Within DFT (r2SCAN), Cu<sub>4</sub>HfO<sub>4</sub> [P4/mmm, no. 123] is found to have a density of 7.66 g/cm³, an energy above competing phases of 254 meV/atom, a cohesive energy of 5.06 eV/atom and a states at Fermi level of 0.16 per eV per atom.
MgNiH3 [Pm-3m] was studied in DFT (r2SCAN), where its net magnetic moment equals 0.00 μB per atom.
Within DFT (r2SCAN), CuIn<sub>2</sub>GeO<sub>6</sub> [Pmmn, no. 59] is found to have a largest atomic moment of 0.66 μB, a magnetisation of 0.00 T and a lead of parallel spins over the best other order of -10 meV per magnetic atom.
Within r²SCAN+U, KCu<sub>2</sub>O<sub>2</sub> [Cmcm, no. 63] is found to have a density of 4.64 g/cm³ and an energy above competing phases of -7 meV/atom.
Within a learned potential, ZnMoN<sub>2</sub> [R3m, no. 160] (pair: Mo Zn) is found to have a height of the lowest other order in the smallest cells, or in any if it lies clearly below the crystal, by a learned potential, in cells that it relaxed and DFT didn't of 328 meV per atom.
Within DFT (r2SCAN), TmPtScO<sub>5</sub> [Pbam, no. 55] (remark: 4f moments left out) is found to have a net magnetic moment of 0.00 μB per atom.
Cu3SnO4 [P-1] was studied in r²SCAN+rVV10 (remark: the magnetic order is undecided), where its largest atomic moment equals 0.64 μB, its magnetisation equals 0.12 T and its lead of parallel spins over the best other order equals 0.0 meV per magnetic atom.
cobalt monophosphide (CoP) [Pnma, no. 62] was studied in DFT (PBEsol), where its volume equals 11.1 Å³ per atom. Measurements on CoP (Pnma) find a volume of 11.66 Å³/atom (diffraction).